How well do first-principles methods describe Fe2S3O12 (R-3)?

### Lattice constant a
| source | value | notes |
|---|---|---|
| PBEsol | 8.281 Å | calculated |
| expt. | 8.14 Å | mikasaite |
| expt. | 8.232 Å | X-ray powder diffraction |
| expt. | 8.236 Å | - |

### Lattice constant c
| source | value | notes |
|---|---|---|
| PBEsol | 22.38 Å | calculated |
| expt. | 22.177 Å | diffraction |
| expt. | 21.99 Å | mikasaite |